NiAgCo$_{2}$ (#123) by rSCAN => net spin moment 1.12 μB per atom
2H-LiNbS$_{2}$, at a pressure of 4 GPa by MACE-MPA-0 (machine-learned potential) => volume per atom 15.3 A^3/atom [expt.: LiNbS2 (P63/mmc) at ambient pressure: volume 15.49 Å³/atom (diffraction)]
SnGeS$_{3}$Se (#1), +1.5% (001) biaxial strain by rSCAN => calculated direct band gap 2.354 eV
TiN (#225), in the unit cell of HfN by DFT-LDA (remark: without LO-TO splitting) => top zone-centre optical mode 327 cm-1